Simulation summary

When TlGaS2 (monoclinic, C2/c) is measured, the smallest direct gap is 2.62 eV (single crystal, low temperature, exciton peak plus estimated exciton binding energy, exciton absorption). When TlGaS2 (thallium gallium sulfide) (space group #156) is calculated with HSE06@PBE, the calculated smallest direct gap is 1.123 eV.
In experiments on NaI (Fm-3m), the band gap is 5.9 eV (300 K, Tl-activated scintillator). We ran PBE0 on NaI (space group Fm-3m) and found that its calculated smallest direct gap is 5.361 eV.
As measured, PbSe (rocksalt, Fm-3m) at ambient pressure has a smallest direct gap of 0.29 eV (300 K). We ran HSE06@PBE on PbSe (lead(II) selenide) (space group #63) (at 2 GPa) (remark: doubtful: the k-points may have missed a band edge, or a crossing of bands) and found that its calculated smallest direct gap is 1.103 eV.
We ran PBE0@PBE on CdZnTe2 (space group R3m) and found that its calculated smallest direct gap is 2.254 eV.
When Al2GaBAs4 (space group #111) (+1.2% biaxial strain in the (001) plane) is calculated with r2SCAN+rVV10, the calculated smallest direct gap is 1.084 eV.
When ordered BaZr0.5Ti0.5O3 (space group #123) is calculated with r²SCAN, the calculated smallest direct gap is 2.723 eV.
When a sheet of CdZnCl4 is calculated with HSE06@PBE, the calculated smallest direct gap is 5.396 eV.
When ordered Cd0.5Hg0.5BeS2 (space group #156) is calculated with TASK, the calculated smallest direct gap is 2.022 eV.
When ordered CuCl0.5Br0.5 (space group #156) (+1.6% biaxial strain in the (0001) plane, other dimensions held) is calculated with GFN1-xTB (tight binding), the calculated smallest direct gap is 1.812 eV.
When ordered Cd0.5Mg0.5S (space group #156) is calculated with HSE06@PBE, the calculated smallest direct gap is 2.963 eV.
Experiment gives AlN (F-43m) a smallest direct gap of 5.93 eV (film, spectroscopic ellipsometry). When AlN (aluminum nitride) (space group #194) is calculated with GW (G₀W₀@PBE), the calculated smallest direct gap is 3.952 eV.
We ran GW (G₀W₀@LDA) on ordered MgS0.5Se0.5 (space group #115) (+2% biaxial strain in the (001) plane, other dimensions held) and found that its calculated smallest direct gap is 3.936 eV.
When BaMgSe2 (space group #166) (at 6 GPa) is calculated with GW (G₀W₀@PBEsol), the calculated smallest direct gap is 3.314 eV.
We ran HSE06@PBE on ordered Ge0.5Si2.5N4 (space group #6) and found that its calculated smallest direct gap is 5.898 eV.
In the lab, SrHfO3 (Pnma) shows a band gap of 6.1 eV (film, spectroscopic ellipsometry). We ran HSE06@PBE on tetragonal strontium hafnate and found that its calculated smallest direct gap is 5.940 eV.
When Li2HN (space group #160) is calculated with optB88-vdW, the calculated smallest direct gap is 2.813 eV.
When a freestanding sheet of WMo2S6 (+1.2% biaxial strain in its plane) is calculated with HSE, the calculated smallest direct gap is 1.853 eV.
We ran HSE06@PBE on ordered Ga0.5Al0.5As0.5Sb0.5 (space group #156) and found that its calculated smallest direct gap is 0.744 eV.
When ordered PbS0.2Se0.2Te0.6 (space group #107) (-0.8% uniaxial strain along [001]) is calculated with GGA-PBE, the calculated smallest direct gap is 0.487 eV.
We ran HSE06@PBE on ordered Si2.75Ge0.25N4 (space group #1) and found that its calculated smallest direct gap is 6.004 eV.
We ran rSCAN on In3Al2BP6 (space group #8) and found that its calculated smallest direct gap is 0.827 eV.
When Sr2PtTeO6 (space group #87) (at 2 GPa) is calculated with GGA-PBE (remark: doubtful: the gap is so narrow that the bands may be crossed or inverted), the calculated smallest direct gap is 0.132 eV.
We ran rVV10 on WSeTe (space group #8) (-1.6% biaxial strain in the (001) plane) and found that its calculated smallest direct gap is 0.871 eV.
When delafossite CuAlO2 (space group R-3m) (-0.8% biaxial strain in the (0001) plane) is calculated with GGA-PBEsol, the calculated smallest direct gap is 2.546 eV.
As measured, unstrained ZnTe0.5Se0.5 (alloy, F-43m) has a band gap of 2.12 eV. When ordered ZnTe0.5Se0.5 (space group #115) (+1% biaxial strain in the (100) plane) is calculated with HSE06@PBE, the calculated smallest direct gap is 1.576 eV.
When sulphotsumoite (Bi3Te2S) (-2.4% biaxial strain in the (0001) plane, other dimensions held) is calculated with HSE (remark: doubtful: the gap is so narrow that the bands may be crossed or inverted), the calculated smallest direct gap is 0.242 eV.
When ZrHf2SSe5 (space group #156) (+1% uniaxial strain along [0001], other dimensions held) is calculated with r²SCAN, the calculated smallest direct gap is 1.414 eV.
We ran HSE on Cu4OS (space group #215) (+2% uniaxial strain along [111]) and found that its calculated smallest direct gap is 2.373 eV.
When ordered Ge0.75Si0.25O2 (space group #5) (+2% uniaxial strain along [100]) is calculated with HSE06@PBE, the calculated smallest direct gap is 5.474 eV.
We ran PBE0 on In2AlSb3 (space group #156) and found that its calculated smallest direct gap is 1.760 eV.
When CaCN2 (calcium cyanamide) (space group #166) (-1% biaxial strain in the (0001) plane) is calculated with PBE0@PBE, the calculated smallest direct gap is 6.461 eV.
As measured, unstrained SnO (P4/nmm) has a smallest direct gap of 2.5 eV. We ran r2SCAN+D3(BJ) on alpha-stannous oxide (space group #129) (+2% biaxial strain in the (001) plane) and found that its calculated smallest direct gap is 2.225 eV.